Simulation summary

With HSE06@PBE, we obtain for Ga3AlAs4 (gallium aluminum arsenide) [Pmm2] (ε_biax = +2% in the (100) plane, all other strains zero) a calculated smallest direct gap of 1.164 eV. Experimentally, Ga0.75Al0.25As (alloy, F-43m) has a band gap of 1.81 eV (film, 300 K, direct, reflectivity).
Calculations on MgZn2O3 (magnesium zinc oxide) [Cc] with optB88-vdW yield a calculated smallest direct gap of 1.803 eV. Measurements on MgZn2O3 (alloy, P63mc) find a band gap of 3.99 eV (film, optical transmission).